Computed values

Within Tersoff (force field), wurtzite SiGe [P63mc] (+1.2% biaxial strain in the (0001) plane) is found to have a volume per atom of 21.7 Å³/atom. Within HSE12s, Ag2 Ga1 La1 S4 [I$\bar{4}$] is found to have a volume per atom of 25.5 Å³/atom. Within DFT (r2SCAN), Br6 La1 Rb1 Sn1 [P312] is found to have a volume per atom of 41.8 Å³/atom. defect chalcopyrite zinc selenogallate [I$\bar{4}$] was studied in DFT (PBEsol), where its volume per atom equals 23.5 Å³/atom. Within hybrid DFT (HSE06), Bi1 Fe1 Te1 [P2$_{1}$/c] is found to have a volume per atom of 21.3 Å³/atom. Pb2 Y1 [Cmcm] was studied in DFT (PBEsol), where its volume per atom equals 27.5 Å³/atom. In experiments on Pb2 Y1 (Cmcm), the volume is 27.77 Å³/atom (diffraction). Cu2 Ge1 La1 Si1 [I4mm] was studied in DFT (r2SCAN), where its volume per atom equals 17.5 Å³/atom. ordered Ta$_{0.75}$Nb$_{0.25}$CoSi [P$\bar{4}$3m] was studied in GAM, where its volume per atom equals 14.4 Å³/atom. La2 Ni1 Si1 [R3m] was studied in r2SCAN+SOC, where its volume per atom equals 23.0 Å³/atom. Pt1 Ru1 [P4/mmm] was studied in AM05, where its volume per atom equals 14.0 Å³/atom. YScBi2O8 [P2] was studied in hybrid DFT (HSE06), where its volume per atom equals 13.1 Å³/atom. Within bond-order (force field), 2H-gallium monoarsenide (-1.5% biaxial strain in the (11-20) plane) is found to have a volume per atom of 22.3 Å³/atom. Experimentally, unstrained GaAs (F-43m) has a volume of 22.59 Å³/atom (diffraction). Pd3Cu5 [Cmmm] was studied in DFT (PBEsol), where its volume per atom equals 12.6 Å³/atom. Within DFT (PBEsol), orthorhombic perovskite potassium metaniobate (-2.4% biaxial strain in the (001) plane) is found to have a volume per atom of 12.5 Å³/atom. Experiment gives unstrained KNbO3 (Amm2) a volume of 12.94 Å³/atom (diffraction). Pb5HgSe6 [C2/m] was studied in optPBE-vdW, where its volume per atom equals 29.6 Å³/atom. Within hybrid DFT (HSE06), Fe1 Rh1 Si2 [P4/mmm] is found to have a volume per atom of 11.9 Å³/atom. Hg1 Pb2 S5 Sn2 [Cm] (-0.75% biaxial strain in the (010) plane) was studied in r2SCAN+rVV10, where its volume per atom equals 24.9 Å³/atom. Within DFT (r2SCAN), Cu2CrInO4 [C2/m] (remark: not the ground state) is found to have a volume per atom of 12.3 Å³/atom. Sr2Ir3Ag [R-3m] was studied in vdW-DF-cx, where its volume per atom equals 19.5 Å³/atom. Within DFT (PBEsol), 2H-SiC [P63mc] is found to have a volume per atom of 10.3 Å³/atom. Experiment gives SiC (P63mc) a volume of 10.34 Å³/atom (diffraction). Ag1 Au1 Ba1 Ca1 [Amm2] was studied in PET-OMAD-S (machine-learned potential), where its volume per atom equals 29.0 Å³/atom. Within PET-OMat-S (machine-learned potential), diamond-cubic germanium is found to have a volume per atom of 24.0 Å³/atom. Experiment gives it a volume of 22.63 Å³/atom (diffraction). ordered W$_{0.25}$Mo$_{0.75}$S$_{2}$ [P$\bar{6}$m2] was studied in GFN1-xTB (tight binding) (remark: doubtful: it relaxed to a cell whose proportions differ from the given one's by over 8%), where its volume per atom equals 17.6 Å³/atom. Within HSEsol, Co1 Mn1 [Pmma] (+1% biaxial strain in the (001) plane) is found to have a volume per atom of 9.7 Å³/atom. ordered Hf$_{0.5}$Zr$_{0.5}$TiAs [I4mm] (at 10 GPa) was studied in DFT (LDA), where its volume per atom equals 15.8 Å³/atom. 1T-PdSe2 [P-3m1] (at 4 GPa) was studied in DFT (LDA), where its volume per atom equals 17.9 Å³/atom. In experiments on PdSe2 (Pbca) at ambient pressure, the volume is 21.20 Å³/atom (diffraction). Ca3 Ga1 O1 [Pm$\bar{3}$m] (+1.6% biaxial strain in the (001) plane) was studied in MACE-MPA-0 (machine-learned potential), where its volume per atom equals 22.6 Å³/atom. Within hybrid DFT (HSE06), CoB$_{2}$O$_{4}$ (cobalt metaborate) [C2/c] (remark: not the ground state) is found to have a volume per atom of 7.9 Å³/atom. GaSc2Al3N6 [P3m1] was studied in DFT (PBEsol), where its volume per atom equals 9.5 Å³/atom. Hf1 Mg1 Zn1 [P4/nmm] was studied in DFT (LDA), where its volume per atom equals 18.1 Å³/atom. Within DFT (PBEsol), Ge2 Pb1 Si2 [Imm2] is found to have a volume per atom of 24.6 Å³/atom. Within DFT (r2SCAN), Cu3AgSi2Se6 [P1] is found to have a volume per atom of 21.6 Å³/atom.